First-principles data

r2SCAN gives Sc8Hf6N9 [R-3m] a cell volume per atom of 13.9 Å^3/atom.
r2SCAN predicts that CsCl-type RuTi has a cell volume per atom of 14.4 Å^3/atom. Measurements on it find a volume of 14.42 Å³/atom (diffraction).
r2SCAN predicts that MgScTe2 [No. 166] has a cell volume per atom of 26.0 Å^3/atom.
r2SCAN gives Fr2Mo2O7 [No. 2] a cell volume per atom of 23.0 Å^3/atom.
r²SCAN+rVV10 predicts that LiAcMo6Se6S2 [P1] has a cell volume per atom of 20.1 Å^3/atom.
r²SCAN+rVV10 predicts that La2Se3 [No. 62] has a cell volume per atom of 28.0 Å^3/atom.
r²SCAN+U predicts that FeLaO3 perovskite [No. 62] has a cell volume per atom of 12.2 Å^3/atom. Experimentally, it has a volume of 12.11 Å³/atom (diffraction).
r2SCAN gives N6Na2O6Zr9 [No. 12] a cell volume per atom of 12.8 Å^3/atom.
r²SCAN+rVV10 gives ScAsS [P4/nmm] a cell volume per atom of 18.0 Å^3/atom.
optB86b-vdW predicts that CsLiO [No. 166] has a cell volume per atom of 19.5 Å^3/atom.
r2SCAN predicts that Ca6TiO8 [Fm-3m] has a cell volume per atom of 13.9 Å^3/atom.
PBEsol gives Hf2Zr2TiC3N2 [C2/m] a cell volume per atom of 11.7 Å^3/atom.